First-principles data

When Ni2GaAl (Fm-3m) is calculated with rSCAN, the calculated band gap is 0.0 eV.

Measurements on unstrained AgCuS (room-temperature orthorhombic (beta), Cmc21) find a band gap of 0.9 eV (optical diffuse reflectance). We ran HSE03 on AgCuS (P6₃/mmc) (in the unit cell of NaCuS) and found that its calculated band gap is 0.0 eV.

When CuSn₅ (Cmmm) (in the unit cell of AgSn₅) is calculated with AM05, the calculated band gap is 0.0 eV.

We ran GLLB-SC on antifluorite K2O (Fm-3m) and found that its calculated band gap is 5.8 eV.

We ran HSE06 hybrid DFT on CsAuO2 (Cmcm) and found that its calculated band gap is 3.3 eV.

When Ti₂AgZnGa₂ (P6̄m2) (at a pressure of 12 GPa) is calculated with HSE06 hybrid DFT, the calculated band gap is 0.0 eV.

We ran MN12-L on CaMgS2 (P4/mmm) and found that its calculated band gap is 3.4 eV.

When NaLaSeS (C2/m) is calculated with DFT (PBEsol), the calculated band gap is 2.2 eV.